First-principles data

| Formula | Space group | System | expt. | Functional | Remark | Result |
|---|---|---|---|---|---|---|
| MoSiC2 | P6_3mc, #186 | - | - | PET-OMat-S (machine-learned potential) | - | compression modulus 202 GPa |
| TiSi3C4 | P3m1, #156 | Ti_i^0, cell size N_atoms = 32 | - | DFT (LDA) | - | net spin magnetic moment per cell 0.000 Bohr magnetons; maximum atom-resolved spin moment 0.000 Bohr magnetons |
| Ti2CrN3 (010) | Immm, #71 | 6.3 Å slab | - | PW91 | - | total magnetic moment per atom 0.39 μB/atom |
| Cs2Pb2Cl3I3 | Pmmm, #47 | - | - | DFT-PBEsol | - | cell volume per atom 42.0 Å³ per atom |
| Mg3CTe | Pm-3m | neutral Te vacancy, 40-atom cell | - | DFT-PBEsol | - | average outward displacement of the defect's nearest neighbors -0.045 Å; greatest distance moved by any host atom 0.045 Å |
| VMoAs2 | P-3m1 | (10-10) surface, 5.7 Å film | - | DFT (LDA) | - | WF 4.95 eV |
| Ga5As3Sb2 | C2 | (100) surface, 18.8 Å film | - | DFT-PBE | - | CBM depth below vacuum 3.65 eV |
| FeAs2 (100) | Pnnm, #58 | 7.9 Å slab | - | DFT (LDA) | - | WF 4.99 eV |
| Zr3C2N | P-31m | - | - | DFT-PBE | - | density of states within about 0.4 eV of the Fermi energy 0.320 states/eV per atom |
| Hf2SnSiO8 | I-4m2 | - | - | DFT-PBEsol | - | cell volume per atom 11.8 Å³ per atom |
| TiSi | Cmmm, #65 | - | - | DFT-PBEsol | - | density of states within about 0.2 eV of the Fermi energy 0.540 states/eV per atom; average v_F 4.407 10⁵ m/s |
| Hf2TiC3 | P-3m1 | B substituting for C (next to 3 Hf and 3 Ti), 1 in 12 | - | DFT-PBE | - | density of states within about 0.4 eV of the Fermi energy 0.188 states/eV per atom |
| bcc Ba | - | - | shear modulus 5 GPa, Young's modulus 12.8 GPa (A2, 298 K), C11 12.6 GPa (single crystal), C12 8 GPa (single crystal), C44 9.5 GPa (300 K, inelastic neutron scattering) | DFT-PBEsol | - | density of states within about 0.4 eV of the Fermi energy 1.395 states/eV per atom; isotropic shear modulus μ (Hill approximation) 6.34 GPa; Hill Young's modulus E_H 15.55 GPa; elastic stiffness coefficient c11 12.99 GPa; elastic stiffness coefficient c12 7.73 GPa; elastic stiffness coefficient c44 11.26 GPa |
| TiTaRu2 | P4/mmm | - | - | r2SCAN+rVV10 | doubtful: it includes the strain energy of another functional's geometry | heat of formation -0.60 eV/atom |
| ScGa3C3 | P6_3/mmc, #194 | - | - | PBE0 | - | calculated widest band gap in the vicinity of the Fermi level 1.762 eV; calculated gap between the highest occupied and lowest unoccupied levels 1.762 eV |
| Na2AlGaF8 | Amm2, #38 | - | - | PET-MAD-S 1.6 (machine-learned potential) | doubtful: the cell and its end members may not have kept one structure | ΔH_mix relative to NaAlF4 (Cmcm) and NaGaF4 (Cmcm) 3.814 meV atom⁻¹ |